First-principles data

| crystal | space group | system | functional | result | measured |
|---|---|---|---|---|---|
| Nb2C | P-3m1 | (10-10) surface plane, 10.9 Å slab | DFT (PBE) | calculated VBM–CBM gap 0.00 eV | bulk NbC0.5 (alloy, orthorhombic): band gap = 0 eV (a metal, no gap) |
| clinopyroxene MgGeO3 | - | - | PET-MAD-S 1.6 (machine-learned potential) | atomic volume 10.9 A^3/atom | volume = 10.88 Å³/atom (293 K, diffraction) |